{"compound": "Tb₂O₃", "space_group": "P3̄m1", "method": "SevenNet-0 (machine-learned potential)", "atomic volume [A^3/atom]": 14.0, "measured": "Tb2O3 (C2/m): volume 14.19 Å³/atom (diffraction)"}
{"compound": "CaY2Te3", "system": "(010) film, about 9 Å thick, with Pb for the outermost Ca", "method": "PBEsol", "average nearest-neighbour interatomic distance [Å]": 3.006, "thickness between the outermost atoms [Å]": 6.690, "substituent–host NN distance in the slab [Å]": 3.172}
{"compound": "Al5PSb4", "space_group": "I-4", "system": "(100) surface, 19.0 Å film", "method": "HSE06", "computed E_g [eV]": 0.70}
{"compound": "Ir₂Ni", "space_group": "Immm", "system": "(100) face, film thickness 12.1 Å", "method": "r2SCAN", "work function [eV]": 4.95}
{"compound": "Mg₃Y₃PdCu₂", "space_group": "P6̄2m", "system": "(101̄0) face, film thickness 12.8 Å", "method": "r2SCAN", "work function [eV]": 3.14}
{"compound": "Mg₂ZnN₂", "space_group": "I4/mmm", "system": "(110) face, film thickness 13.3 Å", "method": "PBEsol", "surface energy σ [J m⁻²]": 0.72}
{"compound": "Pt₄Pd₄Bi", "space_group": "I4/mmm", "method": "PBEsol", "computed E_g [eV]": 0.00}
{"compound": "V3Cr4", "space_group": "R3m", "system": "Ta substituting for V (site 1 of 3), 1 in 12", "method": "r2SCAN-L", "electronic density of states near the Fermi level (within about 0.4 eV) [states/eV per atom]": 0.870}
{"compound": "TiNiAl₂", "space_group": "P3m1", "system": "(112̄0) face, film thickness 7.0 Å", "method": "vdW-DF-cx", "remark": "doubtful: it includes the strain energy of another functional's geometry", "surface energy σ [J m⁻²]": 1.53}
{"compound": "K2HgTe2", "space_group": "C2/m", "method": "HSE06", "atomic volume [A^3/atom]": 46.1}
{"compound": "KAuC₂", "space_group": "P4/mmm", "method": "TPSS", "computed E_g [eV]": 2.11}
{"compound": "HfTiS₂Se₂", "space_group": "C2/m", "system": "neutral hafnium on the titanium site, 36-atom supercell, referenced to the pure elements", "method": "optB88-vdW", "remark": "doubtful: it includes the strain energy of another functional's geometry", "formation energy E_f [eV]": -0.71}